We ran LDA on SbGaN2 (P-4m2, No. 115) and found that its volume is 14.2 Å3/atom.
When NaLaOS (P4/nmm, No. 129) is calculated with PBE, the volume is 20.2 Å3/atom.
We ran PW91 on InN and found that its volume is 16.5 Å3/atom. In the lab, it shows a volume of 15.39 Å³/atom (diffraction).
When TaNbC2 (Pmma) is calculated with PBE, the volume is 13.2 Å3/atom.
When gamma-Sn3N4 is calculated with PBE, the volume is 14.0 Å3/atom.
When GeBiSbTe4 (C2/m, No. 12) (under biaxial strain of -1% in the (001) plane) is calculated with PBE, the volume is 31.0 Å3/atom.
We ran r²SCAN on Cu3Ni (Cmmm, No. 65) (external pressure of 6 GPa) and found that its volume is 10.9 Å3/atom.
We ran PBEsol on SnGeSi (Cm, No. 8) and found that its volume is 25.3 Å3/atom.